Simulation summary

| crystal | space group | case | functional | remark | volume [Å³ per atom] | expt. |
|---|---|---|---|---|---|---|
| monoclinic AlNaTe2 | No. 5 | - | LDA | - | 42.5 | - |
| orthorhombic SnGe2N4 | No. 74 | ε_biax = +1% in the (010) plane | PBEsol | - | 11.2 | - |
| tetragonal CuPdPO | No. 129 | - | HSE06 | - | 16.2 | - |
| orthorhombic NbAlO4 | No. 30 | under uniaxial strain of +2.4% in the [100] direction | HSE06 | - | 10.1 | - |
| TaTiW6 | P4/mmm | - | LAK | - | 16.4 | - |
| monoclinic BiIn2LaTe4 | No. 10 | ε_biax = +2.4% in the (001) plane | LDA | - | 33.7 | - |
| CrAs2 | P-6m2 | - | MS2 | - | 16.6 | - |
| AlAsSiSe | P3m1 | -1% uniaxial strain along [11-20] | HSE06+D3 | - | 24.2 | - |
| triclinic Nb2CuO6 | No. 2 | - | PBEsol | not the ground state | 12.4 | Nb2CuO6 (Pbcn): volume 11.26 Å³/atom (diffraction) |
| monoclinic ordered BaSn0.5Ge0.5O3 | No. 4 | - | MACE-MPA-0 (machine-learned potential) | - | 18.5 | - |
| rhombohedral ordered Hg0.25Zn0.75Se0.25Te0.75 | No. 160 | external pressure of 2 GPa | PBEsol | - | 27.0 | - |
| trigonal WTaS3Te | No. 156 | - | HSE06+D3(BJ) | - | 18.9 | - |
| MoVS2Se2 | P3m1 | at 2 GPa | LDA | - | 17.1 | - |
| tetragonal Al4GaRhSc | No. 123 | - | HSE06 | - | 16.8 | - |
| trigonal PbCdSeTe | No. 156 | external pressure of 4.5 GPa | rVV10 | - | 30.8 | - |
| MgZnO2 | P3m1 | 4 + 4 superlattice | PBEsol+D3(BJ) | - | 11.7 | - |
| trigonal BeSrSbH | No. 156 | under uniaxial strain of -1.5% in the [0001] direction | LDA | - | 17.6 | - |
| cubic Ag2O | No. 225 | - | r2SCAN | - | 15.5 | Ag2O (Pn-3m): volume 17.50 Å³/atom (diffraction) |
| Al6As5Sb | P3m1 | +3% biaxial strain in the (0001) plane | r2SCAN | - | 25.0 | - |
| CsK3RbF5 | Cm | - | PBEsol | - | 20.9 | - |
| cubic TaKO3 | - | initially P4mm | r2SCAN | - | 12.8 | volume 12.69 Å³/atom (298 K, diffraction) |
| hexagonal Ir2B3 | No. 194 | - | SCAN+rVV10 | - | 10.0 | - |
| Lu3AgGa2 | P4/mmm | - | HSE06 | - | 22.0 | - |
| rhombohedral ordered Ga0.5Al0.5P | No. 160 | external pressure of 6 GPa | PBEsol | - | 19.1 | - |